Computed values

1. CeSb in Fm-3m, cubic: r2SCAN (remark: the magnetic order is undecided) magnetization M 0.00 μB per atom [experimental value: saturation moment per atom 1 μB (field-aligned paramagnetic phase above the 1/3 plateau, single crystal, SQUID magnetometry)]